Q: What does r2SCAN give for Sr2CdGe2OS6 (P-421m)?
A: The a is 9.671 angstrom and the unit-cell parameter c is 6.243 angstrom.
Experimentally, Sr2CdGe2OS6 (P-421m) has a = 9.592 Å (tetragonal).

Q: What does HSEsol give for Ca(OH)₂ (#164)?
A: The rigidity modulus μ of the isotropic aggregate is 21.9 GPa, the aggregate Young's modulus is 54.9 GPa, the isotropic Poisson ratio ν is 0.256, the elastic constant C11 is 111 GPa, the elastic constant C12 is 35.6 GPa and the elastic constant C13 is 10.4 GPa.
In the lab, Ca(OH)2 (P-3m1) shows a shear modulus of 21.2 GPa (single crystal, Brillouin scattering), a Young's modulus of 51.4 GPa (single crystal, Brillouin scattering), a Poisson's ratio of 0.305, a C11 of 102 GPa (single crystal, Brillouin scattering), a C12 of 32.1 GPa (single crystal, Brillouin scattering) and a C13 of 8.4 GPa (portlandite, single crystal, Brillouin spectroscopy).

Q: What does RPBE give for CsGdCdSe3 (Cmcm)?
A: The volume is 35.8 Å³ per atom.
In the lab, CsGdCdSe3 (Cmcm) shows a volume of 31.48 Å³/atom (153 K, diffraction).

Q: What does AM05 give for Ti₂AlC MAX phase?
A: The elastic constant C33 is 286 GPa, the elastic constant C44 is 117 GPa and the elastic constant C66 is 128 GPa.

Task: estimate the PBE0 result for α-La.
Answer: elastic constant C33 49.9 GPa, elastic constant C44 12.8 GPa and elastic constant C66 15.3 GPa

Task: estimate the vdW-DF3-opt2 result for α-CuN₃.
Answer: calculated band-gap energy 1.14 eV
When it is measured, the band gap is 4.17 eV.

Task: estimate the r2SCANh result for LiN₃ (#12).
Answer: B0 40 GPa
In the lab, it shows a bulk modulus of 19.1 GPa (equation of state).

Task: estimate the RPA result for ferroelectric NaNO₂ (geometry: r2SCAN) (remark: Reuss's bound; on PBEsol's orbitals, and not r²SCAN's; only a stand-in for this quantity).
Answer: B0 28 GPa
In the lab, it shows a bulk modulus of 21.9 GPa (single crystal, X-ray diffraction in a diamond anvil cell).

Task: estimate the PBEsol result for YVO4 (I41/amd) (remark: without LO-TO splitting).
Answer: highest Γ-point phonon frequency 900 1/cm
When it is measured, the highest zone-centre phonon is 892 cm⁻¹ (Raman scattering).

Task: estimate the CAM-B3LYP result for CrOCl (Pmmn) (on the r2SCAN+U+rVV10 structure).
Answer: calculated band-gap energy 6.68 eV
When it is measured, the band gap is 3.2 eV.

Q: What does r2SCAN+rVV10 give for Ba₂HgS₅ (#62)?
A: The formation energy from the elements is -1.38 eV per atom.

Q: What does evGW0 give for K₃B₆O₁₀Br (#160) (geometry: r2SCAN)?
A: The calculated direct band gap is 8.93 eV.